We ran r²SCAN on SnPbGe2 (tin lead germanide) in Pmc21, orthorhombic and found that its electronic density of states near the Fermi level (within about 0.2 eV) is 0.065 states/eV per atom, its Voigt–Reuss–Hill shear modulus is 29.41 GPa, its E_VRH is 73.30 GPa, its Poisson's ratio (Voigt–Reuss–Hill average) is 0.246, its longitudinal sound speed in the polycrystalline material is 3.675 km/s and its S-wave velocity of the polycrystalline material is 2.133 km/s.
We ran DFT-LDA on the Ba-Ga compound BaGa in Cmcm, orthorhombic (remark: doubtful: it relaxed to a cell whose proportions differ from the given one's by over 8%) and found that its cell volume per atom is 31.7 Å^3/atom.
When ordered Hf0.5Ti0.5Rh3 in P4/mmm, tetragonal is calculated with BEEF-vdW, the cell volume per atom is 15.0 Å^3/atom.
We ran r2SCAN+rVV10 on cubic perovskite strontium ferrate(IV) (uniaxial strain ∥ [001]: +4.5%) and found that its calculated VBM–CBM gap is 0.00 eV. Measurements on SrFeO3 (Pm-3m) find a band gap of 0.0 eV (film, ellipsometry).
When ZrNb5N6 in R32 is calculated with SCAN, the electronic density of states near the Fermi level (within about 0.4 eV) is 0.309 states/eV per atom.
We ran HSE on Nb2MoZn in P4/mmm (-1.5% uniaxial strain along [110]) and found that its min. optical phonon freq. at Γ (imag. as negative) is 132.6 cm⁻¹.
When BaZrN2 in P4/nmm is calculated with r²SCAN, the cell volume per atom is 18.3 Å^3/atom.
When Ti2VSi3 (titanium vanadium silicide) in Amm2, orthorhombic is calculated with WC, the electronic density of states near the Fermi level (within about 0.2 eV) is 0.655 states/eV per atom.
We ran PET-OMAD-S (machine-learned potential) on MgCdSeS in Pmm2 (-1.5% biaxial strain in the (001) plane) and found that its cell volume per atom is 19.7 Å^3/atom.
When SrIn2P2 (strontium indium phosphide) in R-3m, rhombohedral is calculated with PBEsol+D3(BJ), the E_form is -0.64 eV atom⁻¹.
When the Pd-Ni-Al compound PdNi2Al in P4/mmm, tetragonal (uniaxial strain ∥ [001]: -1%) is calculated with HISS (remark: without LO-TO splitting), the highest Γ-point phonon frequency is 251 cm⁻¹.
When LiCaZrAu in F-43m is calculated with SCAN+rVV10, the cell volume per atom is 20.8 Å^3/atom.
When B2NP in Pmn21, orthorhombic (uniaxial strain ∥ [010]: -1.5%) is calculated with r²SCAN, the strain energy E_s is 3.775 meV per atom and the uniaxial stress (+ tensile, − compressive) is -9.108 GPa.
We ran LDA+SOC on GaSbAs2 in R-3m, rhombohedral (fixed GaAlAs2 cell) and found that its electronic density of states near the Fermi level (within about 0.2 eV) is 0.293 states/eV per atom and its mean Fermi velocity ⟨v_F⟩ is 13.12 10⁵ m/s.
We ran GGA-PBEsol on Mg2BN2Cl in C2/c, monoclinic (fixed Mg2BN2Br cell) (remark: without LO-TO splitting) and found that its highest Γ-point phonon frequency is 1705 cm⁻¹.
When ZrSe3 in P21/m (+2% uniaxial strain along [010], other dimensions held) is calculated with optPBE-vdW, the strain energy E_s is 3.435 meV per atom and the uniaxial stress (+ tensile, − compressive) is 2.195 GPa.